First-principles data

| Formula | Symmetry | Method | V/N [Å³ per atom] | expt. |
|---|---|---|---|---|
| tetragonal Al1 Cd1 Mg1 Na1 Te4 | I-4 | HSE06 | 34.5 | - |
| tetragonal Al1 O1 Y1 | P4/nmm | r²SCAN | 19.5 | - |
| monoclinic Al1 Co2 La2 | C2/c | r²SCAN | 20.8 | - |
| rhombohedral Lu4 O14 Sn3 Ti1 | R-3m | r²SCAN | 12.2 | - |
| zincblende SnC | F-43m | HSE06+D3 | 15.5 | - |
| orthorhombic ordered Mg0.5Cd0.5S | Pmc2_1 | HSE06 | 24.0 | - |
| wurtzite BeTe | P6_3mc | r²SCAN+rVV10 | 22.6 | - |
| tetragonal ordered BaLaHg0.5Zn0.5Tl | P-4m2 | r²SCAN | 33.2 | - |
| triclinic Ca1 F18 N1 O1 P3 | P1 | r²SCAN+rVV10 | 12.6 | - |
| orthorhombic ordered SbTe0.5S2.5 | Cmcm | HSE06+D3 | 28.4 | - |
| cubic ordered Ba0.125Sr0.875TiO3 | Pm-3m | r²SCANh | 11.9 | - |
| cubic Hf1 Ir1 Sn1 | F-43m | r²SCAN | 21.2 | - |
| tetragonal Ge1 Mo1 Tc2 | P4_2/mmc | r²SCAN | 14.5 | - |
| Ti2GaC MAX phase | P6_3/mmc | r²SCAN | 13.6 | - |
| tetragonal Re3 Ti4 | I4/mmm | GGA-PBEsol | 15.0 | - |
| rhombohedral C3 Li1 N15 Na8 | R3m | r²SCAN | 13.6 | - |
| tetragonal Ag2 As1 Cu1 Se4 | I-42m | HSE06 | 24.7 | - |
| BaHg3Ti4O12 | Im-3 | r²SCANh | 11.6 | - |
| rhombohedral Sc1 Si1 Te3 | R-3 | r²SCAN+rVV10 | 30.5 | - |
| orthorhombic Ag3 Na1 O6 Si2 | Pca2_1 | r²SCAN+rVV10 | 13.1 | - |
| BiO2 | P42/mnm | r²SCAN | 15.3 | BiO2 (P21/m): volume 23.80 Å³/atom (298 K, diffraction) |
| rhombohedral (PH4)Cl·3HF | R3 | r²SCAN+rVV10 | 12.3 | - |
| orthorhombic B1 H2 N1 | Pmc2_1 | r²SCAN+rVV10 | 8.8 | B1 H2 N1 (P43212): volume 10.14 Å³/atom (diffraction) |
| orthorhombic Cs1 Ge1 Lu1 O4 | Pna2_1 | r²SCANh | 20.6 | - |
| Ta4FeP | P4/mcc | r²SCAN | 15.6 | - |
| Cs4TiSiAs4 | I222 | r²SCAN | 36.5 | - |
| NbC | P63/mmc | r²SCAN | 11.4 | NbC (Fm-3m): volume 11.16 Å³/atom (diffraction) |
| NaW2SbO8 | P1 | r²SCAN+rVV10 | 13.2 | - |
| monoclinic Al2 Fe2 Si1 Te2 | C2/m | r²SCAN | 20.5 | - |
| trigonal O6 Sr3 Y2 | P-3m1 | r²SCAN+rVV10 | 15.4 | - |
| tetragonal F1 Ga1 | P4/nmm | r²SCAN+rVV10 | 15.2 | - |
| tetragonal As7 Ge8 Hf1 Se1 Ta7 | P4mm | r²SCAN | 17.2 | - |